{"compound": "GaAlInB2N5", "space_group": "Cm", "system": "-2.4% biaxial strain in the (001) plane, other dimensions held", "method": "PBEsol", "lowest zone-center optical phonon frequency (negative if imaginary) [cm⁻¹]": 109.9, "mean high-frequency relative permittivity": 5.857, "long-wavelength index of refraction (isotropic average)": 2.420}
{"compound": "β-aluminium titanate", "system": "uniaxially strained by +2% along [001], zero transverse strain", "method": "HSE06", "calculated minimum direct energy gap [eV]": 5.014}
{"compound": "VAgGa2", "space_group": "P4/mmm", "method": "PBEsol", "remark": "doubtful", "mean magnitude of the group velocity on the Fermi surface [10⁵ m/s]": 4.037}
{"compound": "Sr2ZnTeO6", "space_group": "C2/m", "observed": "band gap = 4.14 eV (powder, 298 K, diffuse reflectance)", "method": "HSE06", "calculated bandgap energy [eV]": 3.47}
{"compound": "Ti4SiC2Sb", "space_group": "P-6m2", "method": "SevenNet-l3i5 (machine-learned potential)", "mean atomic volume [Å3/atom]": 14.0}
{"compound": "AgY2AsTe2", "space_group": "I-4m2", "method": "r2SCAN", "crystallographic density Dx [g/cm³]": 4.756, "⟨dNN⟩ [Å]": 2.814, "lattice parameter a [Å]": 4.717, "unit cell dimension c [Å]": 19.33, "⟨d⟩ from the Y site to its 4 NNs [Å]": 2.875}
{"compound": "Na3MnH6", "space_group": "R-3", "system": "-3.6% biaxial strain in the (11-20) plane, other dimensions held", "method": "r²SCAN+rVV10", "net magnetic moment μ [μB per atom]": 0.20}
{"compound": "Ti2AuNiAl2", "space_group": "P-6m2", "method": "EAM (force field)", "C44 [GPa]": 12.51, "ν_VRH": 0.385, "vL (polycrystal) [km s⁻¹]": 4.205, "shear sound speed (polycrystalline) [km s⁻¹]": 1.821, "Debye temperature from elastic constants [K]": 239.3}
{"compound": "RbLiMgS2", "space_group": "I-4m2", "method": "TM", "mean atomic volume [Å3/atom]": 22.5}
{"compound": "Lu2IClBr4", "space_group": "P1", "method": "rVV10", "shear modulus (VRH average) [GPa]": 6.39, "Young's modulus E in the Hill approximation [GPa]": 16.57, "ν_VRH": 0.297}
{"compound": "Ca4Se3Te", "space_group": "I4/mmm", "method": "PBEsol", "remark": "doubtful", "effective mass of electrons [m_0]": 0.36}
{"compound": "monoclinic gallia", "system": "-1% (001) biaxial strain", "observed": "unstrained Ga2O3 (C2/m): static permittivity = 10 (approximate)", "method": "r2SCAN", "static dielectric constant κ": 10.8}